We ran DFT (PBE) on In2GaAlO6 (space group Cm) (+3% biaxial strain in the (001) plane) and found that its lattice parameter a is 13.01 angstrom, its b-axis lattice constant is 3.335 angstrom, its cell parameter along the c axis is 6.000 angstrom, its ρ$_{calc}$ is 5.488 g/cm^3, its mean nearest-neighbour distance is 1.938 angstrom and its shortest Ga–neighbor distance in the first coordination shell is 1.928 angstrom.

When Ga$_4$Al$_2$N$_5$P (space group P3m1, no. 156) (+2.4% isotropic strain within the (0001) plane) is calculated with PET-OMAD-S (machine-learned potential), the E$_{strained}$ − E$_{unstrained}$ is 13.55 meV/atom and the mean biaxial stress (tension positive) is 7.079 GPa.

Experiment gives unstrained MnB2 (P6/mmm) an ordered moment of 2.6 μB (for Mn, by neutron diffraction). We ran r2SCAN meta-GGA on manganese diboride (space group P6/mmm, no. 191) (-1.6% isotropic strain within the (0001) plane) and found that its density of states within about 0.4 eV of the Fermi energy is 0.149 states/eV per atom and its largest single-site spin moment (m$_{max}$) is 2.776 Bohr magnetons.

We ran r2SCAN meta-GGA on MoP (space group P-6m2) (+2.4% biaxial strain in the (0001) plane, other dimensions held) and found that its density of states within about 0.2 eV of the Fermi energy is 0.414 states/eV per atom and its avg. Fermi velocity v$_F$ is 5.921 10⁵ m/s.

When PdNi$_3$Ge$_4$ (space group Pm, no. 6) (5 GPa) is calculated with DFT (PBEsol), the cell volume per atom is 13.4 Å³ per atom.

We ran DFT (PBEsol) on InCu$_7$O$_4$ (space group C2/m, no. 12) and found that its lowest optical-branch frequency at the BZ center (negative for an imaginary mode) is 33.08 cm-1.

We ran revPBE on FePI (space group Pmn2$_1$, no. 31) (-1% uniaxial deformation along [010]) and found that its calculated direct gap E$_g$,dir is 0.572 eV.

When lutetium tantalate (space group P2/c, no. 13) is calculated with DFT (PBE), the calculated energy band gap is 4.29 eV.

We ran DFT (PBE) on VTiSi$_2$ (space group Cmmm, no. 65) (fixed HfTiSi$_2$ cell) and found that its density of states within about 0.2 eV of the Fermi energy is 0.859 states/eV per atom.

Experiment gives FeTiO3 (R-3) an ordered moment of 4 μB (for Fe, approximate, neutron diffraction). We ran DFT (PBEsol) on iron(II) titanate (space group R3c, no. 161) (remark: doubtful) and found that its largest single-site spin moment (m$_{max}$) is 3.315 Bohr magnetons.

We ran PW91+SOC on simple cubic antimony and found that its avg. Fermi velocity v$_F$ is 15.14 10⁵ m/s.

We ran LDA+SOC on Ge2SbAsTe5 (space group P3m1) (remark: doubtful: the gap is so narrow that the bands may be crossed or inverted) and found that its calculated direct gap E$_g$,dir is 0.036 eV.